HSE gives Fe5CoRh2 (space group I4/mmm) a magnetization M of 2.38 μ_B/atom.
r²SCAN predicts that Co5Ge (space group P-3m1) (at a pressure of 10 GPa) has a magnetization M of 1.43 μ_B/atom.
DFT-LDA gives tetrataenite (NiFe) (remark: not the ground state) a magnetization M of 0.00 μ_B/atom. When NiFe (alloy, Fm-3m) is measured, the saturation moment per atom is 1.64 μB (magnetic induction).
WC predicts that perovskite YRuO3 has a magnetization M of 0.15 μ_B/atom.
GGA-PBEsol predicts that FeSbO4 (space group I4_1md) (FM spin arrangement) has a magnetization M of 0.48 μ_B/atom.
r2SCANh predicts that RbCrVCl6 (space group P-31c) (+1.5% (0001) biaxial strain, out-of-plane dimension fixed) has a magnetization M of 0.67 μ_B/atom.
BEEF-vdW gives BaScRhO6 (space group P312) a magnetization M of 0.22 μ_B/atom.
GGA-PBEsol gives L12 TiCo3 (+3% (110) biaxial strain, out-of-plane dimension fixed) a magnetization M of 0.70 μ_B/atom.
DFT-LDA gives Nb3Co2Al3 (space group P-62m) a magnetization M of 0.00 μ_B/atom.
WC gives FeCoAl (space group P3m1) a magnetization M of 0.71 μ_B/atom.
r2SCAN-L gives Re4Fe2PtPd3 (space group P4mm) a magnetization M of 0.39 μ_B/atom.
mBJ gives CdMnSe2 (space group Cm) (+0.8% (001) biaxial strain) a magnetization M of 0.00 μ_B/atom.